Calculated properties

Compound; Symmetry; System; Method; Remark; Result
(101) Ge3F8 surface; #14; -; r²SCAN+rVV10; -; ionization energy 7.68 eV
Cs2B3ON3; #150; -; DFT-r2SCAN; -; energy of formation -1.28 eV/atom
PrCoSi; #129; -; DFT-r2SCAN; -; bulk modulus 60 GPa
ZrTeO5; #15; -; DFT-r2SCAN; -; "shear modulus 109 GPa; Young's modulus 277 GPa"
MnFeSi2N4; #7; -; DFT-r2SCAN; -; energy of formation -0.88 eV/atom
(111) W2AlB2 surface; #65; -; DFT-r2SCAN; -; surface energy 2.51 J/m2
Bi31MoAs16S32; #6; -; r²SCAN+rVV10; -; "density 7.14 g/cm³; energy above competing phases 39 meV/atom; cohesive energy 3.20 eV/atom"
I-copper tungsten sulfide; -; -; HSE06+D3; -; net moment 0.00 μB/atom
(001) Sc2CoGa surface; #123; -; DFT-r2SCAN; on the Sc side of (001), next to Sc; "barrier to splitting gaseous CH4 in r2SCAN 0.71 eV; transition-state energy for splitting CH4 in r2SCAN 0.71 eV"
CsLiZn12Al2; Amm2; -; r²SCAN+rVV10; -; "density 5.70 g/cm³; cohesive energy 1.91 eV/atom; states at Fermi level 0.242 per eV per atom"
GaSi3C3N; #160; -; G0W0 with spin-orbit coupling; -; computed band gap 2.93 eV
Ca15NiO16; #71; -; r²SCAN0; -; "density 3.57 g/cm³; energy above competing phases 26 meV/atom"
Cu2ReCl6; #14; -; r²SCAN+rVV10; -; "shear modulus 8 GPa; Young's modulus 21 GPa"
Sr12BiTa7O32; #1; -; r²SCAN, from the elastic constants; -; "longitudinal sound speed of a polycrystal 4.78 km/s; shear sound speed of a polycrystal 2.47 km/s; Debye temperature from the elastic constants 328 K"
Cu2FeS3; Imm2; (100) surface, slab: large; DFT-r2SCAN; -; "adsorption energy of COOH by r2SCAN -0.83 eV; adsorption energy of HCOO by r2SCAN -0.45 eV; adsorption energy of COOH less that of HCOO by r2SCAN -0.38 eV"
Sc2O; P-3m1; (0001) surface; r²SCAN+rVV10; -; surface energy 1.64 J/m2
CaLaAlSiN4; #29; -; PBEsol ΔSCF, scaled to measurement; -; estimated energy of Ce³⁺'s lowest 4f-5d absorption 2.44 eV
(100) Zn2GeSiP4 surface; #82; -; r²SCAN+rVV10; -; surface energy 1.20 J/m2
cesium hexafluorotantalate(V); #148; -; DFT-r2SCAN; -; computed least direct gap 7.20 eV
CuSbTe; #164; -; DFT-r2SCAN; -; energy of formation -0.05 eV/atom
(001) LaIrO3 surface; #62; -; DFT-r2SCAN; -; surface energy 1.57 J/m2
(11-1) Cd6ZnSb2Te4 surface; #5; -; r²SCAN+rVV10; may be polar; surface energy 0.46 J/m2
GaAlTe2; P-6m2; -; optB86b-vdW; -; volume 30.9 Å³/atom
(311) W3Ru2SiC surface; #227; -; DFT-r2SCAN; -; surface energy 2.84 J/m2
(01-12) ordered Ge0.125Si0.875 surface; #166; -; DFT-r2SCAN; -; work function 5.09 eV
VSbO5; P21/c; -; r²SCAN+rVV10; -; net moment 0.00 μB/atom
Pd20In4B3; #164; -; DFT-r2SCAN; -; "shear modulus 49 GPa; Young's modulus 134 GPa"
ZrCu4Si2; P42/mnm; -; DFT-r2SCAN; -; "shear modulus 71 GPa; Young's modulus 184 GPa"
AgCu2O4; C2/m; -; DFT-r2SCAN; -; volume 11.2 Å³/atom
BaAg2SiSe3S; #8; -; DFT-r2SCAN; -; volume 25.5 Å³/atom
CsBe2Al2SbTe4; #21; -; HSE06+D3; -; energy of formation -0.40 eV/atom
LiSr3PaN4; Pnna; -; DFT-r2SCAN; -; volume 18.9 Å³/atom